In2GeSiO7 (Cm), -1.2% biaxial strain in the (010) plane by PBE0@PBE → computed band gap 4.78 eV
SrCN2 (R-3m) by LDA → computed band gap 0.00 eV
WMoS4 (P-6m2), +0.5% biaxial strain in the (0001) plane by LDA → computed band gap 0.73 eV [measured: unstrained WMoS4 (alloy, P63/mmc): band gap = 1.4 eV (photoluminescence at ambient conditions)]
Al6P3As2Sb (C2) by HSE06@PBE → computed band gap 1.61 eV